| crystal | symmetry | system | functional | remark | result | lab value |
|---|---|---|---|---|---|---|
| Al2Cu | P-3m1 | +2% biaxial strain in the (0001) plane, other dimensions held | DFT (PBEsol) | without LO-TO splitting | maximum zone-center phonon frequency (no LO-TO splitting) 328 cm-1 | - |
| ilmenite-type ZnGeO3 | R-3 | - | PBE+U | - | cell volume per atom 10.4 Å³ per atom | - |
| cubic CoTaW2 | #216 | - | DFT (PBEsol) | not the ground state | electronic density of states near the Fermi level (within about 0.2 eV) 0.800 states/eV per atom; average vF 2.822 10⁵ m/s; spin polarization near the Fermi level 4.34 %; maximum local spin moment 1.215 Bohr magnetons | - |
| alpha-CsCl | Pm-3m | +0.5% biaxial strain in the (111) plane | PW91 | - | E_strain -0.065 meV per atom; avg. in-plane stress (+ = tension) 0.111 GPa | - |
| trigonal S5SeSn2Zr | #156 | - | DFT (PBE) | - | conduction-band effective mass 0.61 m₀ | - |
| orthorhombic Hf4Ta3 | #44 | under an applied pressure of 12 GPa | PET-OMat-S (machine-learned potential) | - | cell volume per atom 19.0 Å³ per atom | - |
| trigonal CSi | #156 | -1.5% (0001) biaxial strain | PBE0@PBE | - | calculated Eg (direct) 4.561 eV | unstrained CSi (cubic, F-43m): smallest direct gap 6.0 eV (300 K) |
| trigonal SeSnTe | #156 | - | DFT (LDA) | - | cell volume per atom 26.1 Å³ per atom | - |
| trigonal HfSe10Ti4 | #164 | ε_[1-100] = -0.75%, uniaxial | PBE+D3(BJ) | - | electronic density of states near the Fermi level (within about 0.4 eV) 0.298 states/eV per atom; E_strain 0.496 meV per atom; uniaxial stress (tension positive) -0.820 GPa | - |
| ZnMn | Pm-3m | - | DFT (PBE) | - | cell volume per atom 13.4 Å³ per atom | volume 14.47 Å³/atom (diffraction) |
| monoclinic AuCu3Sn4 | #12 | - | PET-OMAD-S (machine-learned potential) | - | K0 86 GPa | - |
| GeSe | - | freestanding sheet, strained +1.5% along both in-plane axes | DFT (PBEsol) | - | average nearest-neighbor distance 2.501 angstrom; out-of-plane distance between the outermost atoms 2.618 angstrom; shortest center-to-vertex distance in the Ge coordination polyhedron 2.501 angstrom; d_max from Ge to its first coordination shell 2.679 angstrom | - |
| orthorhombic C2NbTa | #74 | - | DFT (LDA) | - | cell volume per atom 10.8 Å³ per atom | - |
| KNaVF6 | F-43m | +1% biaxial strain in the (001) plane | MACE-MPA-0 (machine-learned potential) | - | E_strain 0.596 meV per atom; avg. in-plane stress (+ = tension) 0.549 GPa | - |
| ferroelectric orthorhombic O2Zr | - | - | DFT (PBEsol) | - | a-axis lattice constant 5.258 angstrom; cell length b 5.054 angstrom; c 5.074 angstrom; calculated density 6.070 g/cc; average nearest-neighbor distance 2.068 angstrom | a = 5.26, b = 5.068, c = 5.077 Å (diffraction, on the paper's own axes); O2Zr (phase not stated): density 6.1 g/cm³ (structural zirconia ceramic) |
| W2Ga2BC | Amm2 | - | PET-MAD-S 1.6 (machine-learned potential) | - | wavenumber of the lowest-lying optical phonon at the Brillouin zone centre (negative if imaginary) 24.86 cm-1 | - |
| monoclinic GeO6Si2 | #5 | - | DFT (PBE) | without LO-TO splitting | maximum zone-center phonon frequency (no LO-TO splitting) 1092 cm-1 | - |
| trigonal CaPb2Sb2 | #164 | - | PET-MAD-S 1.6 (machine-learned potential) | without LO-TO splitting | maximum zone-center phonon frequency (no LO-TO splitting) 120 cm-1 | - |
| TlAlSb2 | P-4m2 | - | DFT (PBEsol) | - | calculated density 6.011 g/cc; average nearest-neighbor distance 2.734 angstrom; a-axis lattice constant 4.521 angstrom; c 6.418 angstrom; ⟨dNN⟩ (Tl site, 4-fold coordination) 2.855 angstrom | - |
| monoclinic As2Ga4P3Sb | #8 | - | DFT (PBE) | doubtful: it includes the strain energy of another functional's geometry | enthalpy of formation -0.15 eV/atom | - |
| trigonal CdPbSSe | #156 | ε_[11-20] = -1%, uniaxial | DFT (PBE) | - | cell volume per atom 25.4 Å³ per atom | - |
| tetragonal PRe3 | #121 | - | DFT (PBEsol) | - | calculated density 17.77 g/cc; average nearest-neighbor distance 2.411 angstrom; a-axis lattice constant 9.502 angstrom; c 4.882 angstrom; mean distance between the Re site and its first-shell neighbors 2.815 angstrom | - |
| rhombohedral CdSeTeZn | #160 | under uniaxial strain of +1.5% in the [1-100] direction, other dimensions fixed | DFT (PBEsol) | - | wavenumber of the lowest-lying optical phonon at the Brillouin zone centre (negative if imaginary) 38.46 cm-1 | - |
| cubic K2NbO6Ta | #225 | - | DFT (PBEsol) | - | wavenumber of the lowest-lying optical phonon at the Brillouin zone centre (negative if imaginary) -114.2 cm-1; orientationally averaged electronic relative permittivity εr,∞ 5.929; direction-averaged n(0) 2.435; birefringence (ne − no) 0.000 | KTa0.5Nb0.5O3 (alloy): refractive index 2.275 (film, at 488 nm) |
| orthorhombic C2Ge2Si3Sn | #25 | -1.2% (100) biaxial strain | DFT (PBE) | - | electronic density of states near the Fermi level (within about 0.2 eV) 0.222 states/eV per atom | - |
| LaTaN2O | Fmmm | +2% uniaxial strain along [010], other dimensions held | DFT (PBEsol) | doubtful | mh* (harmonic average over directions) 0.299 m₀ | - |
| zinc-blende SeZn | #216 | -1.5% (001) biaxial strain | Stillinger-Weber (force field) | - | E_strain 2.924 meV per atom; avg. in-plane stress (+ = tension) -1.386 GPa | - |
| cubic PY | #225 | - | revPBE | - | calculated energy gap 0.00 eV | band gap 1.0 eV |
| orthorhombic MoTi | #65 | - | SevenNet-l3i5 (machine-learned potential) | - | K0 173 GPa | - |
| tetragonal BaCaHf2O6 | #123 | - | SevenNet-0 (machine-learned potential) | - | elastic stiffness constant C44 68.25 GPa; ν_VRH 0.271; polycrystalline longitudinal sound velocity 6.226 km/s; S-wave velocity of the polycrystalline material 3.492 km/s; ΘD (elastic) 476.4 K | - |
| SnGe2SiO8 | C2/m | - | rigid-ion Morse (force field) | - | G_VRH 143.3 GPa; Young's modulus E in the Hill approximation 364.7 GPa | - |
| bcc Fe | #229 | - | PBEsol+SOC | - | net spin moment 2.17 μB per atom | saturation moment per atom 2.22 μB (magnetization) |